Simulation summary

Calculations on Mg3Pd (P63cm) with DFT (r2SCAN) yield a density of 3.88 g/cm³, an energy above competing phases of 3 meV/atom, a cohesive energy of 2.72 eV/atom and a states at Fermi level of 0.45 per eV per atom.
With DFT (PBE), we obtain for protactinium(IV) oxide (Fm-3m) a density of 10.77 g/cm³, an energy above competing phases of -94 meV/atom, a cohesive energy of 7.95 eV/atom and a states at Fermi level of 0.94 per eV per atom. As measured, it has a density of 10.45 g/cm³ (fluorite).
With r2SCAN+rVV10, we obtain for chalcopyrite copper aluminium disulphide a volume of 18.2 Å³/atom. In the lab, it shows a volume of 18.38 Å³/atom (diffraction).
With r2SCAN with spin-orbit coupling, we obtain for Sc6WO12 (R-3) a spin splitting at the valence edge in r2SCAN of 0.000 meV, a Rashba coefficient of the valence edge in r2SCAN of 0.00 eV Å, a spin splitting at the conduction edge in r2SCAN of 0.000 meV, a Rashba coefficient of the conduction edge in r2SCAN of 0.00 eV Å and a valley splitting of the valence edge in r2SCAN of 0.000 meV.
Calculations on K5Na(IO3)6 (P3) (nonmagnetic calculation) with DFT (r2SCAN) yield a density of 4.00 g/cm³ and a cohesive energy of 3.12 eV/atom.
Calculations on TbPd2P2 (I4/mmm) with DFT (PBE) yield a volume of 16.7 Å³/atom.
Calculations on sodium orthophosphate (P-43n) with DFT (r2SCAN) yield an energy of formation of -2.33 eV/atom. Measurements on Na3PO4 (tetragonal, P-421c) find a formation enthalpy of -1917 kJ/mol (298 K).
Calculations on tetrachlorogermane (P21/c) with vdW-DF-cx yield a density of 2.25 g/cm³ and an energy above competing phases of -302 meV/atom.
With DFT (PBE), we obtain for a (10-10) slab of AlB2-type BaGa2 a work function of 2.26 eV.
Calculations on ZrO2:Y with a 3-fold V_O beside the dopant (Δμ(O) = −4.5 eV) with VASP (HSE06 single points, Freysoldt) (remark: Fermi level 2 eV below the conduction edge) yield a formation energy of 1.22 eV.
With DFT (r2SCAN), we obtain for the (0001) surface of BaCu (P63/mmc) a work function of 2.47 eV. When BaCu (P63/mmc) is measured, the work function is 2.5 eV.
With DFT (r2SCAN), we obtain for Gd3Y2Pt2In (I-42m) a density of 9.07 g/cm³, an energy above competing phases of 8 meV/atom, a cohesive energy of 5.13 eV/atom and a states at Fermi level of 0.78 per eV per atom.
Calculations on 4H-Al3GaN4 (thickness 3.2 µm, doping 2e15 cm⁻³) with PBE bands corrected to HSE06 with PBE electron-phonon scattering, in energy-diffusion and device equations yield a breakdown voltage of 1510 V and a peak field at breakdown of 4.78 MV/cm.
With HSE06+D3, we obtain for AgAlI4 (I-42m) a calculated band gap of 3.88 eV.
Calculations on delta-Ni3Sb with DFT (r2SCAN) yield an energy of formation of -0.10 eV/atom. In experiments on it, the formation enthalpy is -75.3 kJ/mol (δ).
Calculations on V2Si2O9 (C2/c) with DFT (r2SCAN) yield a density of 3.15 g/cm³, an energy above competing phases of 49 meV/atom and a cohesive energy of 6.08 eV/atom.